ordered InAs$_{0.5}$Sb$_{0.5}$ [No. 156], neutral antisite Sb on the As sublattice, 36-atom supercell, referenced to the pure elements by SevenNet-l3i5 (machine-learned potential) => formation enthalpy 0.19 eV
NaCl-type SnSe(1 1 0) surface, slab thickness = 8.4 Å by DFT-PBEsol => ionization energy 4.54 eV [observed: SnSe (orthorhombic (GeS-type, Pnma)): ionisation energy 4.92 eV ((100) face, XPS secondary cut-off)]
wurtzite ZnS(10$\bar{1}$0) surface, slab thickness = 6.7 Å by DFT-PBE => ionization energy 6.02 eV [observed: ZnS (phase not stated): ionisation energy 7.5 eV (photothreshold)]
Hf2S3Se [Cm], sheet, 3 layers by r2SCAN+D3(BJ)+SOC => electron affinity (EA) 5.12 eV
ZnO(10$\bar{1}$0) surface, slab thickness = 11.4 Å by PW91 => electron affinity (EA) 4.84 eV [observed: electron affinity 4.6 eV (single crystal, (10-10) face, sputtered and annealed, extrapolated to time zero after annealing, ARUPS)]
ordered BaSi$_{1.5}$Ge$_{0.5}$(0 1 0) surface [No. 44], slab thickness = 9.4 Å by DFT-PBEsol => surface energy σ 0.78 J/m²
ordered Hf$_{0.5}$Ti$_{0.5}$C [No. 12], Nb substituting for Ti, 25% Nb-doped by DFT-PBEsol => density of electronic states g(E) within roughly 0.4 eV on either side of the Fermi level 0.190 states/eV per atom
CoFe$_2$, (010) surface slab, t$_{film}$ ≈ 8 Å, surface ∥ parent {110}_cubic, outermost Fe → Mn by DFT-PBE => work function 3.86 eV